Simulation summary

| Compound | Symmetry | Case | Theory | Remark | Highest optical phonon frequency at Γ [cm-1] | expt. |
|---|---|---|---|---|---|---|
| Hg1 Pb2 S3 | I4/mmm | - | MACE-MPA-0 (machine-learned potential) | without LO-TO splitting | 262 | - |
| La2CuAu3In4 | P-4m2 | - | PET-MAD-S 1.6 (machine-learned potential) | without LO-TO splitting | 191 | - |
| Cs2 I6 In1 Y1 | P4/mmm | - | MACE-MPA-0 (machine-learned potential) | without LO-TO splitting | 165 | - |
| W2NbS5Te | P3m1 | - | rVV10 | without LO-TO splitting | 398 | - |
| BN | F-43m | - | DFT (LDA) | without LO-TO splitting | 1068 | highest zone-centre phonon 1056 cm⁻¹ (zinc blende (cubic), Raman scattering) |
| Cd3 S1 Te3 Zn1 | R3m | - | PET-OMat-S (machine-learned potential) | without LO-TO splitting | 254 | - |
| MgBeSi2As4 | I-4 | - | DFT-PBEsol | without LO-TO splitting | 479 | - |
| yttrium heptatantalate | P-6c2 | biaxially strained by +1.5% in the (0001) plane, cell otherwise fixed | DFT-PBEsol | without LO-TO splitting | 959 | - |
| C3 Ge12 Sn1 | Pm | - | GFN1-xTB (tight binding) | without LO-TO splitting | 511 | - |
| Al1 Cr5 V6 | Immm | - | DFT-PBEsol | without LO-TO splitting | 402 | - |
| Ag1 Mn1 Sc2 | P4/mmm | - | SevenNet-0 (machine-learned potential) | without LO-TO splitting | 204 | - |
| C10H2CuF12O4 | P-1 | at 3 GPa | rVV10 | without LO-TO splitting | 3228 | - |
| Al1 N6 Sc4 Y1 | P3m1 | - | MACE-MPA-0 (machine-learned potential) | without LO-TO splitting | 660 | - |
| Ge3 Se1 Te2 | I4/mmm | - | SevenNet-0 (machine-learned potential) | without LO-TO splitting | 120 | - |
| C9H5F3MoO3 | P1 | at 8 GPa | rVV10 | without LO-TO splitting | 3283 | C9H5F3MoO3 (P1) at ambient pressure: highest zone-centre phonon 3126 cm⁻¹ (ATR infrared spectroscopy) |
| C28H16S2 | P21/c | at 1.5 GPa | rVV10 | without LO-TO splitting | 3200 | - |
| Ge1 La2 Pd4 Sb3 | P-4m2 | - | DFT-PBEsol | without LO-TO splitting | 218 | - |
| As4 Nb1 Ti4 V1 Zr2 | Amm2 | - | MACE-MPA-0 (machine-learned potential) | without LO-TO splitting | 318 | - |
| Hg3 La2 Pt3 | Amm2 | - | PET-OMAD-S (machine-learned potential) | without LO-TO splitting | 142 | - |
| Cd3 S1 Se1 Te1 | Imm2 | - | PET-OMAD-S (machine-learned potential) | without LO-TO splitting | 200 | - |
| Ga4 Ir2 Sc1 | R-3m | - | DFT-PBEsol | without LO-TO splitting | 279 | - |
| Au1 Bi1 Cu1 Sn2 | P3m1 | - | DFT (LDA) | without LO-TO splitting | 187 | - |
| CoIrSi | P63/mmc | - | SevenNet-l3i5 (machine-learned potential) | without LO-TO splitting | 369 | - |
| Ag2 Pb1 S3 | Cmc21 | - | PET-OMat-S (machine-learned potential) | without LO-TO splitting | 274 | - |